Sc2MoO6 [P42/mnm] | the study of doping limits (r2SCAN, against HSE06's band edges) | n-type doping limit below the conduction-band bottom: 0.16 eV | p-type doping limit above the valence-band top: 1.80 eV
Sc2Ni2In(211) slab [P4/mbm], no spin | r2SCAN meta-GGA | work function: 3.79 eV
CaMg7V8O16 [P-1] | HSE06 hybrid DFT | energy of formation: -2.64 eV per atom
La2Cu3In5 [Ibam] | r2SCAN meta-GGA | density: 7.63 g/cm³ | energy above competing phases: 13 meV/atom | cohesive energy: 3.59 eV/atom | states at Fermi level: 0.42 per eV per atom
Sr8Ca15ZnSb16 [Cm] | HSEsol | volume: 34.9 Å³ per atom
BaLa2In2O7 [P4_2/mnm] | r2SCAN meta-GGA | energy of formation: -2.82 eV per atom
Ti2S [Pnnm], interstitial B | r2SCAN meta-GGA | binding energy of one added B atom: 0.81 eV | volume that one added B atom takes up: 7.3 Å³ | change of the cell's net moment with one B atom added: 0.00 μB
cubic garnet Li3Nd3Te2O12 | DFT (PBEsol) | energy of formation: -2.36 eV per atom
Ca2PtIrO6 [C2/m] | r2SCAN meta-GGA | volume: 11.4 Å³ per atom
Zr6PtGa [Pm-3] | r2SCAN meta-GGA | volume: 20.4 Å³ per atom
Ca2PbO4 (calcium plumbate) [Pbam] | HSE06 hybrid DFT | calculated least direct gap: 3.13 eV | calculated band gap with spin-orbit coupling: 2.88 eV | density: 6.06 g/cm³ | energy above competing phases: -34 meV/atom [experiment: band gap = 2.94 eV (orthorhombic, powder)]
Zr2Se [Pnnm] | r2SCAN meta-GGA | energy of formation: -1.06 eV per atom
(SF3)(BF4) [Pnma] | r2SCAN+rVV10 | shear modulus: 8 GPa | Young's modulus: 21 GPa
Sm5Zn4In(110) slab [P4/mmm] | r2SCAN meta-GGA (remark: on (110), N next to Sm, H to Sm and Zn) | barrier to splitting adsorbed NH3 in r2SCAN: 0.98 eV | barrier to splitting gaseous NH3 in r2SCAN: 0.04 eV | energy of NH3's fragments side by side in r2SCAN: -1.63 eV | transition-state energy for splitting NH3 in r2SCAN: 0.043 eV
Tl2MgSe2 [R-3m] | HSE06 hybrid DFT | calculated least direct gap: 1.58 eV
Ca8N5 [F-43m] | r2SCAN+rVV10 | shear modulus: 25 GPa | Young's modulus: 67 GPa
ScAl2 [Cmmm] | r2SCAN meta-GGA | bulk modulus: 86 GPa
A15 Nb3Te(211) slab | DFT-LDA | work function: 4.03 eV
Sc5Ge4 [Cmce] | r2SCAN meta-GGA | density: 4.76 g/cm³ | energy above competing phases: -7 meV/atom | cohesive energy: 4.89 eV/atom | states at Fermi level: 0.36 per eV per atom
Na2In2GeSe6 [Cc] | r2SCAN meta-GGA | density: 4.24 g/cm³ | energy above competing phases: -24 meV/atom | cohesive energy: 3.21 eV/atom [experiment: density = 4.38 g/cm³ (monoclinic, calculated from X-ray cell)]
Pt11ZrS24 [R-3] | r2SCAN+rVV10 | energy of formation: -0.54 eV per atom
Zr4Co2Cd2In3 [P2/m] | r2SCAN meta-GGA | net moment: 0.00 μB per atom
LaAgOS (lanthanum silver oxysulfide) [P4/nmm] | r2SCAN+rVV10 | surface energy of the lowest termination of (001): 1.049 J/m²
zinc-blende BP [F-43m] | the study of doping limits (r2SCAN, against HSE06's band edges) | p-type doping limit above the valence-band top: -0.94 eV | n-type doping limit below the conduction-band bottom: -1.01 eV